{"compound": "Mn3CoAsP3", "space_group": "Pm", "method": "r2SCAN meta-GGA", "E_f [eV per atom]": -0.47}
{"compound": "AgPO3", "space_group": "Pnma", "method": "r2SCAN meta-GGA", "V/N [Å3/atom]": 13.9, "experimental value": "AgPO3 (P21/c): volume = 13.11 Å³/atom (diffraction)"}
{"compound": "K4IrH6", "space_group": "Im-3m", "method": "r2SCAN meta-GGA", "potassium 3p occupation number per atom": 6.0, "band center ε_3p − EF of occupied K states [eV]": -16.15, "iridium 5d occupation number per atom": 8.2, "band center ε_5d − EF of occupied Ir states [eV]": -3.63, "hydrogen 1s occupation number per atom": 1.3, "band center ε_1s − EF of occupied H states [eV]": -4.87}
{"compound": "TlCo2PaO6", "space_group": "Cmcm", "method": "r²SCAN+U", "E_f [eV per atom]": -1.97}
{"compound": "K3MoF6", "space_group": "Fm-3m", "method": "HSE06 hybrid DFT", "calculated VBM–CBM gap [eV]": 3.50}
{"compound": "Pt5CuAg2", "space_group": "I4/mmm", "method": "r2SCAN meta-GGA", "ratio of absorption cross-section to particle volume for a small sphere suspended in water at wavelengths of 400 to 700 nm [μm²/μm³]": 14, "ratio of absorption cross-section to particle volume for a small sphere suspended in water at wavelengths of 700 to 1350 nm [μm²/μm³]": 2.8}
{"compound": "Mg4TiTa3N8", "space_group": "R-3m", "method": "r2SCAN meta-GGA", "interband imaginary permittivity ε″ at 3 eV": 7.1, "interband imaginary permittivity ε″ at 5 eV": 3.0}
{"compound": "Cs3PaPu2Se6", "space_group": "C2/m", "method": "r²SCAN+rVV10", "total magnetic moment per atom [Bohr magnetons per atom]": 1.00}